Computed values

Crystal	Symmetry	Case	Functional	Remark	Computed energy band gap [eV]	lab value
AlNbO4	F-43m	-	PBEsol	-	4.96	-
FrCs3Br4	Cmmm, no. 65	-	HSEsol	-	5.29	-
Zn4SeS2Te	Cm, no. 8	-	PBEsol	-	0.68	-
Ti4Cu	I4/m, no. 87	-	vdW-DF-cx	-	0.00	-
InGa2AlSb4	P3m1, no. 156	-	PBE0	-	1.20	-
c-BN	-	+1.5% shear strain between [110] and [001]	PBEsol	-	4.24	unstrained BN (zincblende, F-43m): band gap = 6.17 eV
γ-InSe	-	+1.2% biaxial strain in the (0001) plane	PBEsol+D3	doubtful: the gap is so narrow that the bands may be crossed or inverted	0.09	unstrained InSe (R3m): band gap = 1.26 eV (300 K, Photoluminescence)
TiOsTe	F-43m, no. 216	-	HSE06	-	1.25	-
Cd2Zn3SeTe4	R3m, no. 160	-	HSE06	-	1.44	-
ZrS3	P2_1/m, no. 11	-3% uniaxial strain along [010]	HISS+SOC	-	2.01	unstrained ZrS3 (ZrSe3 type, P21/m): optical gap = 2.2 eV (optical absorption)
PbSc2GeO6	R3, no. 146	-	HSE06	-	3.52	-
Cu2PdZn4	I4/mmm	-	r2SCAN+SOC	-	0.00	-
LaCu2BiO2Se2	P4mm, no. 99	+1.5% biaxial strain in the (100) plane	LC-ωPBE	-	5.29	-
Pd	-	-1.6% biaxial strain in the (110) plane	r2SCAN	-	0.00	unstrained Pd (Fm-3m): band gap = 0 eV (a metal, no gap)
Ti3ZnN	P63/mmc	-	rMS-RPBEl	-	0.00	-
Ag5Cu3	P4/mmm, no. 123	+1.5% uniaxial strain along [110], other dimensions held	PBEsol	-	0.00	-